First-principles data

Task: estimate the HSE06 result for wurtzite zinc oxide [P63mc, #186] (+1.2% isotropic strain within the (10-10) plane).
Answer: lattice constant c 5.286 Å, ρ 5.594 g/cm3, average nearest-neighbor distance 1.983 Å, min. Zn–1NN distance 1.983 Å, distance from Zn to its farthest first-shell neighbor 1.996 Å and εzz (z normal to the (10-10) plane) -1.261 %
Measurements on unstrained ZnO (wurtzite, P63mc) find a = 3.25, c = 5.21 Å (300 K). Measurements on unstrained ZnO (zincite, P63mc) find a density of 5.606 g/cm³.

Task: estimate the r2SCAN result for LiCsO2Cl [Cm, #8] (remark: doubtful: two programs disagree under PBEsol).
Answer: lattice constant c 8.066 Å

Task: estimate the r2SCAN result for TiNaKF6 [P312, #149] (+1% isotropic strain within the (10-10) plane).
Answer: lattice constant c 5.427 Å, ρ 2.493 g/cm3, average nearest-neighbor distance 2.009 Å, min. F–1NN distance 1.875 Å, distance from F to its farthest first-shell neighbor 1.878 Å and εzz (z normal to the (10-10) plane) -0.881 %

Q: What does r2SCAN give for CuAu3 [I4/mmm, #139] (-2.4% isotropic strain within the (100) plane)?
A: The lattice constant c is 7.873 Å, the ρ is 16.93 g/cm3, the average nearest-neighbor distance is 2.752 Å, the min. Au–1NN distance is 2.732 Å, the distance from Au to its farthest first-shell neighbor is 2.909 Å and the εzz (z normal to the (100) plane) is 4.306 %.

Task: estimate the r2SCAN result for SrPtGe3 [Fmm2].
Answer: lattice constant c 10.10 Å, ρ 8.066 g/cm3, average nearest-neighbor distance 2.660 Å and average distance d_avg from Sr to the 17 nearest atoms 3.420 Å

Q: What does HSE06 give for CdScKF6 [P312, #149] (remark: doubtful: two programs disagree under PBEsol)?
A: The lattice constant c is 5.520 Å.

Q: What does r2SCAN give for Zr8Pt2AgAu [I4/mmm] (-2.4% biaxial strain in the (100) plane)?
A: The lattice constant c is 21.68 Å, the ρ is 9.776 g/cm3, the average nearest-neighbor distance is 2.873 Å, the min. Au–1NN distance is 2.922 Å, the distance from Au to its farthest first-shell neighbor is 3.343 Å and the εzz (z normal to the (100) plane) is 2.703 %.

Q: What does r2SCAN give for InCdMoF6 [P312, #149] (remark: doubtful: two programs disagree under PBEsol)?
A: The lattice constant c is 5.514 Å.

Q: What does r2SCAN give for Ag2CdI4 [I-42m] (-1.2% biaxial strain in the (100) plane)?
A: The lattice constant c is 12.56 Å, the ρ is 5.185 g/cm3, the average nearest-neighbor distance is 2.826 Å, the min. Ag–1NN distance is 2.841 Å, the distance from Ag to its farthest first-shell neighbor is 2.844 Å and the εzz (z normal to the (100) plane) is 1.625 %.

Task: estimate the HSE06 result for ordered Na0.5Li1.5BF5 [C2/m, #12] (-0.5% isotropic strain within the (001) plane) (remark: doubtful: two programs disagree under PBEsol).
Answer: lattice constant c 5.604 Å

Q: What does PBEsol give for ordered GaP0.6Sb0.4 [R3m, #160] ([11-20] axis strained uniaxially by -0.8%)?
A: The lattice constant c is 49.68 Å, the ρ is 4.897 g/cm3, the average nearest-neighbor distance is 2.406 Å, the min. Ga–1NN distance is 2.343 Å, the distance from Ga to its farthest first-shell neighbor is 2.641 Å and the strain averaged over the two transverse directions is 0.194 %.

Q: What does r2SCAN give for D022 vanadium trialuminide ([100] axis strained uniaxially by -1.6%)?
A: The lattice constant c is 8.258 Å, the ρ is 3.821 g/cm3, the average nearest-neighbor distance is 2.635 Å, the min. Al–1NN distance is 2.635 Å, the distance from Al to its farthest first-shell neighbor is 2.801 Å and the strain averaged over the two transverse directions is 0.416 %.
As measured, unstrained VAl3 (I4/mmm) has a = 3.78, c = 8.321 Å (diffraction).

Q: What does r2SCAN give for Sn4S5 [I4/m, #87] (-1.2% isotropic strain within the (110) plane)?
A: The lattice constant c is 5.520 Å, the ρ is 4.851 g/cm3, the average nearest-neighbor distance is 2.688 Å, the min. Sn–1NN distance is 2.675 Å, the distance from Sn to its farthest first-shell neighbor is 2.882 Å and the εzz (z normal to the (110) plane) is 0.990 %.

Q: What does r2SCAN give for HgNaRbF6 [P312, #149] (remark: doubtful: two programs disagree under PBEsol)?
A: The lattice constant c is 5.913 Å.

Q: What does r2SCAN give for AuTa4 [I4/m, #87] (+2% isotropic strain within the (110) plane)?
A: The lattice constant c is 3.561 Å, the ρ is 16.83 g/cm3, the average nearest-neighbor distance is 2.839 Å, the min. Au–1NN distance is 2.894 Å, the distance from Au to its farthest first-shell neighbor is 3.561 Å and the εzz (z normal to the (110) plane) is -2.172 %.

Task: estimate the r2SCAN result for rutile SnO2 [P42/mnm] (-1% biaxial strain in the (100) plane).
Answer: lattice constant c 3.176 Å, ρ 6.920 g/cm3, average nearest-neighbor distance 2.061 Å, min. O–1NN distance 2.061 Å, distance from O to its farthest first-shell neighbor 2.062 Å and εzz (z normal to the (100) plane) 1.286 %
In the lab, unstrained SnO2 (P42/mnm) shows a density of 7 g/cm³ (288 to 298 K). In the lab, unstrained SnO2 (rutile, P42/mnm) shows a = 4.737, c = 3.186 Å (low temperature).

Q: What does r2SCAN give for HgInPTe [R3m] (+1.5% biaxial strain in the (10-10) plane)?
A: The lattice constant c is 22.42 Å, the ρ is 6.431 g/cm3, the average nearest-neighbor distance is 2.614 Å, the min. P–1NN distance is 2.498 Å, the distance from P to its farthest first-shell neighbor is 2.629 Å and the εzz (z normal to the (10-10) plane) is -1.293 %.

Task: estimate the r2SCAN result for Ag2HgGeTe4 [I-42m] (+1% biaxial strain in the (100) plane).
Answer: lattice constant c 12.84 Å, ρ 6.386 g/cm3, average nearest-neighbor distance 2.699 Å, min. Ag–1NN distance 2.772 Å, distance from Ag to its farthest first-shell neighbor 2.775 Å and εzz (z normal to the (100) plane) -1.389 %

Task: estimate the PBEsol result for Ir3Fe [P4/mmm, #123] (+1.5% isotropic strain within the (001) plane).
Answer: lattice constant c 3.819 Å, ρ 19.32 g/cm3, average nearest-neighbor distance 2.666 Å, min. Ir–1NN distance 2.666 Å, distance from Ir to its farthest first-shell neighbor 2.703 Å and εzz (z normal to the (001) plane) -1.268 %
Experimentally, unstrained Ir3Fe (chengdeite, Pm-3m) has a density of 19.3 g/cm³ (X-ray density).

Task: estimate the HSE06 result for low cristobalite (silica) (+2% isotropic strain within the (100) plane).
Answer: lattice constant c 7.241 Å, ρ 2.095 g/cm3, average nearest-neighbor distance 1.607 Å, min. Si–1NN distance 1.606 Å and distance from Si to its farthest first-shell neighbor 1.609 Å
In the lab, unstrained SiO2 (cristobalite, P41212) shows a density of 2.26 g/cm³ (X-ray density, phase in fly ash sintered at 1200 C, X-ray diffraction). In the lab, unstrained SiO2 (low cristobalite, P43212) shows a = 4.97, c = 6.93 Å.

Task: estimate the r2SCAN result for ordered Ga0.25Al0.75N [P-4m2, #115] (+1% isotropic strain within the (100) plane).
Answer: lattice constant c 8.875 Å, ρ 3.965 g/cm3, average nearest-neighbor distance 1.905 Å, min. Ga–1NN distance 1.952 Å, distance from Ga to its farthest first-shell neighbor 1.959 Å and εzz (z normal to the (100) plane) -0.468 %

Task: estimate the r2SCAN result for ordered Cs1.5Rb0.5NaSb [P3m1, #156] (remark: doubtful).
Answer: lattice constant c 12.42 Å

Q: What does r2SCAN give for ordered Mg0.4Cd0.6Te [I-4m2, #119] ([100] axis strained uniaxially by +2.4%)?
A: The lattice constant c is 31.90 Å, the ρ is 4.871 g/cm3, the average nearest-neighbor distance is 2.819 Å, the min. Cd–1NN distance is 2.839 Å, the distance from Cd to its farthest first-shell neighbor is 2.855 Å and the strain averaged over the two transverse directions is -0.832 %.

Q: What does r2SCAN give for TaBi2NaO6 [R3, #146] (+1.5% isotropic strain within the (10-10) plane)?
A: The lattice constant c is 14.86 Å, the ρ is 8.192 g/cm3, the average nearest-neighbor distance is 2.080 Å, the min. O–1NN distance is 1.911 Å, the distance from O to its farthest first-shell neighbor is 2.429 Å and the εzz (z normal to the (10-10) plane) is -1.388 %.